ZnMgSSe in P4̄m2, No. 115 / RS-DDH+SOC / computed energy gap 3.48 eV
PbMg₂GeAs₄ in I4̄, No. 82 / r²SCAN / computed energy gap 0.67 eV
hafnium molybdate in P3̄m1, No. 164 / r²SCAN+rVV10 (remark: doubtful: it relaxed to a cell whose proportions differ from the given one's by over 8%) / computed energy gap 3.75 eV
SrCu2Si in P63/mmc, on the lattice of CaCu2Si / HSE / computed energy gap 0.00 eV
GaIn₄PAs₄ in R3m, No. 160 / BEEF-vdW / computed energy gap 0.00 eV
BaMgAsH in P3m1 / DD-RSH-CAM / computed energy gap 2.52 eV
GaNaFr₂Cl₅F in I4mm, No. 107 / HSE / computed energy gap 4.47 eV
TiTaNbC₃ (titanium tantalum niobium carbide) in P4mm, No. 99 / AM05 / computed energy gap 0.00 eV
BeCd₄S₅ (beryllium cadmium sulfide) in I4̄m2, No. 119 / PBEsol+U / computed energy gap 1.29 eV
Sr2YAgSe4 in P2/m, at 4 GPa / r²SCAN+D3(BJ) / computed energy gap 0.89 eV
VNi₂Ga intermetallic in P4/mmm, No. 123 / HISS / computed energy gap 0.00 eV
ZnIn2PbCl6 in R3 / TASK / computed energy gap 3.88 eV
PtIr₂Cu₃ intermetallic in P6̄m2, No. 187, (0001) plane strained biaxially by +0.75% / HSE / computed energy gap 0.00 eV
Mn3Si in Fm-3m, -1.2% uniaxial strain along [001] / r²SCAN / computed energy gap 0.00 eV [experimental value: unstrained Mn3Si (Fm-3m): band gap = 0 eV (a metal, no gap)]
Ba3OSe2 in P-3m1, on the lattice of Ba3OS2 / HSE / computed energy gap 2.62 eV
Hf₃Si₂ (hafnium silicide) in P4/mbm, No. 127, (110) plane strained biaxially by -2% / HSE / computed energy gap 0.00 eV
GaPSSe3 in P1, +1.5% biaxial strain in the (001) plane, other dimensions held / HISS / computed energy gap 3.09 eV
TiHf₂S₅Se in Cm, No. 8 / HSE / computed energy gap 1.19 eV
gallium monosulfide in Pnnm, No. 58 / HISS / computed energy gap 3.00 eV [experimental value: GaS (P63/mmc): band gap = 2.5 eV]
MoAs in P-6m2 / HSEsol+SOC / computed energy gap 0.00 eV
rutile tin(IV) oxide, uniaxial ε_[001] = -3%, ε⊥ = 0 / HSE / computed energy gap 3.35 eV [experimental value: unstrained SnO2 (P42/mnm): optical gap = 3.63 eV (powder, diffuse reflectance)]
CdHg4Te5 in I-4m2 / B3PW91 / computed energy gap 0.22 eV [experimental value: CdHg4Te5 (alloy, F-43m): band gap = 0.15 eV (295 K, standard empirical value)]
TaRb₃Se₂Po₂ in Fmm2, No. 42 / HSE / computed energy gap 2.12 eV
InAlGaB₂N₅ in Cm, No. 8, (001) plane strained biaxially by -2.4% / DD-r²SCANH / computed energy gap 3.70 eV
Al₂W₂S₅O₃ in P1, No. 1 / HSEsol (remark: doubtful) / computed energy gap 0.43 eV
TlInS (thallium indium sulfide) in Cmcm, No. 63, (001) plane strained biaxially by -0.8% / r²SCAN / computed energy gap 0.00 eV
SrLiBi in P-6m2 / LDA / computed energy gap 0.19 eV
Hf2S3Se in Pm / r²SCAN+rVV10 / computed energy gap 1.12 eV
potassium sulfhydrate in P2₁/m, No. 11 / r²SCAN / computed energy gap 3.88 eV
ScCsGeBr₆ in P312, No. 149, at a pressure of 2 GPa / TASK / computed energy gap 3.07 eV
AlSc₂Zr intermetallic in P4/mmm, No. 123 / HSE12s+SOC / computed energy gap 0.00 eV
YBS3 in C2/m, +1.5% biaxial strain in the (001) plane / DD-RSH-CAM / computed energy gap 2.51 eV